Computed values

Within DFT-PBEsol, Be3SeTe4Zn2 [R3m] (-2.25% uniaxial strain along [11-20], other dimensions held) (remark: doubtful) is found to have an ε(0) of 9.5. Y2S3 [P-3m1] was studied in GW (G₀W₀@r²SCAN), where its theoretical energy band gap equals 2.98 eV. Measurements on Y2S3 (monoclinic, P21/m) find a band gap of 2.58 eV. Ga2I6Sn [R3] was studied in SevenNet-0+D3(BJ) (machine-learned potential), where its V/N equals 39.3 A^3/atom. Within AM05, TiAl3-type Pt3V is found to have an electronic density of states near the Fermi level (within about 0.2 eV) of 0.962 states/eV per atom, an avg. Fermi velocity v_F of 2.997 10⁵ m/s, a spin polarization P close to the Fermi level of 19.63 % and a largest atomic spin magnetic moment of 0.362 μ_B. When Pt3V (phase not stated) is measured, the ordered moment is 1 μB (for V, 1.7 K, atomically ordered). Within hybrid DFT (HSE06), CSZr2 MAX phase [P63/mmc] (-1.5% biaxial strain in the (10-10) plane) is found to have an electronic density of states near the Fermi level (within about 0.2 eV) of 0.175 states/eV per atom. Within DFT (r2SCAN), Ga2S3TeTl2 [P3m1] (at 1.5 GPa) is found to have a theoretical energy band gap of 0.34 eV. Ba3SrO4 [Cmmm] was studied in vdW-DF-cx (remark: doubtful: it includes the strain energy of another functional's geometry), where its formation energy per atom equals -2.93 eV atom⁻¹. Within evGW0@r²SCAN, YNbO4 [P2/c] (on the lattice of InNbO4) is found to have a theoretical lowest direct band-gap energy E_dir of 5.667 eV. Experimentally, unstrained YNbO4 (monoclinic fergusonite, C2/c) has a band gap of 4.56 eV (powder, 300 K, diffuse reflectance).